First-principles data

TiSiC2 (space group P3m1), +3% biaxial strain in the (0001) plane by PET-OMat-S (machine-learned potential) -> mean atomic volume 12 Å3/atom
ZrTiN2 (space group R-3m) by PBEsol -> mean atomic volume 11 Å3/atom
wurtzite gallium arsenide by PBEsol -> Debye characteristic temperature from elastic data 325.9 K [measured: GaAs (cubic, F-43m): Debye temperature = 344 K]
zincblende aluminum antimonide by PBEsol -> mean electronic dielectric constant ε_∞ 11.85 [measured: electronic permittivity = 10.24 (zincblende, from refractive index)]
In2BAlN4 (space group I-4), +2% biaxial strain in the (001) plane by PBEsol -> computed band gap 1.3 eV
cubic yttrium oxide, at 4 GPa by SevenNet-0 (machine-learned potential) -> mean atomic volume 15 Å3/atom [measured: Y2O3 (Ia-3) at ambient pressure: volume = 14.89 Å³/atom (diffraction)]
B2 WMo, -3% uniaxial strain along [111] by EAM (force field) -> strain energy per atom 17.30 meV per atom, applied uniaxial stress (σ > 0 for tension) -12.08 GPa
tantalum iron aluminum boride (Ta3FeAl2B) (space group Fd-3m) by PBE -> net spin moment 0.0 Bohr magnetons per atom
Pr2CN2O2 (space group P-3m1), +1.5% uniaxial strain along [11-20], other dimensions held by PBEsol -> avg. NN distance r_NN 1.854 Å, smallest first-neighbour distance of praseodymium 2.316 Å, longest Pr bond length in the first coordination shell 2.330 Å
Au3AgCuIn intermetallic (space group P-6m2), at 2.5 GPa by PBE -> mean density of states in a window of roughly ±0.2 eV centred on E_F 0.281 states/eV per atom
barium molybdenum sulfide (BaMoS3) (space group P6_3/mmc) by PW91 -> mean density of states in a window of roughly ±0.2 eV centred on E_F 0.402 states/eV per atom, spin polarization near the Fermi level 67.53 %, highest spin moment of any atom 1.149 Bohr magnetons
alpha-lithium antimonide by r2SCAN -> effective mass of electrons 0.29 m_e
indium gallium selenide (InGaSe2), 2D form by PBE+D3(BJ) -> IP 5.6 eV
Cd2SSe (space group P3m1), -1% biaxial strain in the (0001) plane by PBEsol -> hole conductivity effective mass (directional harmonic mean) 0.215 m_e, strain energy per atom 1.549 meV per atom, mean in-plane normal stress in the tension-positive convention -0.911 GPa
Al4AsP3 (space group P-43m) by LDA -> lowest optical phonon frequency at Γ (imaginary shown as negative) 116.0 1/cm
LaMn2Si2 (space group I4/mmm) by PBE -> mean atomic volume 17 Å3/atom [measured: volume = 18.03 Å³/atom (diffraction)]
MgCdSnGeO6 (space group R3) by PBE0@PBE -> computed smallest valence-to-conduction band gap at the same k-point 4.002 eV
Au2CuAl intermetallic (space group I-4m2) by PET-MAD-S 1.6 (machine-learned potential) -> Hill shear modulus 22.50 GPa, Young's modulus (Voigt–Reuss–Hill average) 64.02 GPa, single-crystal elastic constant C11 160.9 GPa, single-crystal elastic constant C12 150.8 GPa, single-crystal elastic constant C13 107.3 GPa, single-crystal elastic constant C33 190.1 GPa
MnPtGeSi (space group P2_1) by PBE -> net spin moment 0.3 Bohr magnetons per atom
BeGeCTe (space group I2_12_12_1), +3% biaxial strain in the (010) plane, other dimensions held by PBEsol -> avg. NN distance r_NN 2.116 Å, smallest first-neighbour distance of tellurium 2.612 Å, longest Te bond length in the first coordination shell 2.651 Å
BeSc2P2S (space group P-6m2) by r2SCAN -> unit-cell edge length a 3.862 Å, length of lattice vector c 9.911 Å, D_calc 2.502 g/cm³, avg. NN distance r_NN 2.310 Å
Pt2AgCu3 intermetallic (space group Pm) by MACE-MPA-0 (machine-learned potential) -> mean atomic volume 14 Å3/atom
FeLa2BiO6 (space group R-3), +1.6% uniaxial strain along [1-100] by PBE+U -> net spin moment 0.5 Bohr magnetons per atom
tungsten molybdenum telluride (WMo3Te8) (space group Imm2), at 4.5 GPa by r2SCAN+rVV10 -> unit-cell edge length a 3.480 Å, b-axis lattice constant 27.00 Å, length of lattice vector c 6.029 Å, D_calc 8.748 g/cm³, avg. NN distance r_NN 2.701 Å, smallest first-neighbour distance of tungsten 2.702 Å